DFT results

hybrid DFT (HSE06) gives hexagonal BiNa3 (P6_3/mmc) a calculated energy gap of 0.25 eV. As measured, BiNa3 (monolayer (single triple layer), (001) oriented, P63/mmc) has a band gap of 0.44 eV (monolayer, film, 5 K, scanning tunnelling spectroscopy). hybrid DFT (HSE06) gives CaNO4Sc (Cmm2) a ΔH_f of -2.17 eV per atom. r2SCAN+U predicts that CrF6Na3 (R3) has a calculated E_g^dir of 4.20 eV. DFT (r2SCAN) predicts that Co7Ga2Ge2Nb4 (Fmm2) has a ΔH_f of -0.30 eV per atom.